First-principles data

| compound | symmetry | functional | remark | spin contribution to the Cr magnetic moment [μ_B] | lab value |
|---|---|---|---|---|---|
| rhombohedral chromium(III) bromide | - | BLYP | it relaxed far from the starting structure | 2.83 | ordered moment 2.74 μB (rhombohedral layered, for Cr, 6 K, neutron powder diffraction) |
| NaCrSi2O6 pyroxene | - | rVV10 | - | 2.33 | ordered moment 2.3 μB (for Cr) |
| YCrO4 (yttrium chromate(V)) | I4_1/amd | GGA-PBEsol | - | 0.72 | - |
| clinopyroxene LiCrGe2O6 | P2_1/c | optB86b-vdW | - | 2.31 | ordered moment 2.33 μB (for Cr) |